With SCAN, we obtain for HfIrCuIn (F4̄3m) (remark: doubtful: it includes the strain energy of another functional's geometry) a formation energy of -0.5 eV atom⁻¹.

Calculations on BePb₃S₃Se (Pmmm) with HSE06 hybrid DFT (remark: doubtful: it includes the strain energy of another functional's geometry) yield a formation energy of -0.3 eV atom⁻¹.

With MS-PBEl, we obtain for TaNb3Mo3Al (R3) (remark: doubtful: it includes the strain energy of another functional's geometry) a formation energy of -0.1 eV atom⁻¹.

Calculations on FeCoMn4 (P21/m) with DFT (PBEsol) (remark: doubtful) yield a formation energy of 0.0 eV atom⁻¹.

With optB88-vdW, we obtain for Mg₂Y₃ (P4/mmm) a formation energy of -0.1 eV atom⁻¹.

With BLYP, we obtain for L10 TiRh a formation energy of -0.8 eV atom⁻¹. Experiment gives TiRh (phase not stated) a formation enthalpy of -0.741 eV/atom (calorimetry at 1400 K, high-temperature mixing calorimetry).

With MACE-MPA-0 (machine-learned potential), we obtain for La₃In₄Ge₂ (C2/m) a formation energy of -0.6 eV atom⁻¹.

With RPA@r2SCAN, we obtain for TaO2 (P-3m1) a formation energy of -2.4 eV atom⁻¹.

With vdW-DF2, we obtain for SrCrF₆ (R3̄m) a formation energy of -3.3 eV atom⁻¹.

With WC, we obtain for NiAuIn (Imma) a formation energy of -0.1 eV atom⁻¹.

Calculations on LaNiRuSn₂ (P4/nmm) with r2SCAN meta-GGA yield a formation energy of -0.5 eV atom⁻¹.

With rSCAN, we obtain for Sc₂Sn₃N₄ (P3̄m1) a formation energy of -0.7 eV atom⁻¹.

With optB88-vdW, we obtain for La₄Pb₃ (R3̄) a formation energy of -0.6 eV atom⁻¹. Experimentally, La4Pb3 (I-43d) has a formation enthalpy of -489.1 kJ/mol (300 K, direct isoperibol calorimetry).

Calculations on Hf₂VTe₆ (C2/m) with optB88-vdW yield a formation energy of -0.6 eV atom⁻¹.

Calculations on Y₂FeCoGe₄ (P1) with HSE06 hybrid DFT (remark: doubtful: it includes the strain energy of another functional's geometry) yield a formation energy of -0.4 eV atom⁻¹.

With TPSS, we obtain for Sn4GeSi3 (Amm2) (remark: doubtful: it includes the strain energy of another functional's geometry) a formation energy of 0.1 eV atom⁻¹.

Calculations on C₅FeSe₅ (C2/c) with r2SCAN+rVV10 yield a formation energy of 1.0 eV atom⁻¹.

Calculations on C₃S₂ (Cmce) with HSE06+D3(BJ) (remark: doubtful: it includes the strain energy of another functional's geometry) yield a formation energy of 0.7 eV atom⁻¹.

With DFT-LDA, we obtain for BiGaSeO6 (P312) a formation energy of -1.4 eV atom⁻¹.

Calculations on ZrMn2Pd9 (P4/mmm) with DFT (PBEsol) yield a formation energy of -0.4 eV atom⁻¹.

Calculations on CuGa2Te4 (P-42m) with rMS-RPBEl yield a formation energy of -0.2 eV atom⁻¹.

Calculations on EuAuBi (P6₃/mmc) with HSE06 hybrid DFT (remark: doubtful: it includes the strain energy of another functional's geometry) yield a formation energy of -0.8 eV atom⁻¹.

With r2SCAN meta-GGA, we obtain for ordered Zr₀.₂₅Ti₀.₇₅N (Pm3̄m) a formation energy of -1.9 eV atom⁻¹.

With DFT (PBEsol), we obtain for Co₅Pd₄Ni (P3m1) (remark: doubtful) a formation energy of 0.1 eV atom⁻¹.